Ba₃Sr₂SnS₆ (space group C2, no. 5); r²SCAN; volume: 30.1 Å3/atom
USb₂O₆ (space group C2/m, no. 12); rVV10; volume: 15.3 Å3/atom [experiment: volume = 14.96 Å³/atom (diffraction)]
GaAl₂As₃ (space group Cm, no. 8); PET-OMAD-S (machine-learned potential); volume: 22.9 Å3/atom
BaCaSb (space group P4/nmm, no. 129); GGA-PBEsol; volume: 35.6 Å3/atom
SnTe (space group Pnma, no. 62); r²SCAN+rVV10; volume: 32.4 Å3/atom [experiment: SnTe (Fm-3m): volume = 31.11 Å³/atom (diffraction)]
Rb₂WClI₂Br₃ (space group Fmm2, no. 42); r²SCAN; volume: 35.0 Å3/atom
Y₂CuAgSe₄ (space group Pm, no. 6); GGA-PBEsol; volume: 23.7 Å3/atom
Nb₂SnO₆ (space group C2/m, no. 12); HSE; volume: 14.5 Å3/atom [experiment: Nb2SnO6 (C2/c): volume = 12.87 Å³/atom (diffraction)]
Mo2ReSSe5 (space group Cm); r²SCAN+D3(BJ); volume: 19.8 Å3/atom
FrNaS (space group Cmcm); PET-MAD-S 1.6+D3(BJ) (machine-learned potential); volume: 34.8 Å3/atom
V8Ni (space group I4/mmm); GGA-PBEsol; volume: 12.6 Å3/atom
NbCu₂Ga (space group P4/mmm, no. 123); GGA-PBEsol; volume: 13.7 Å3/atom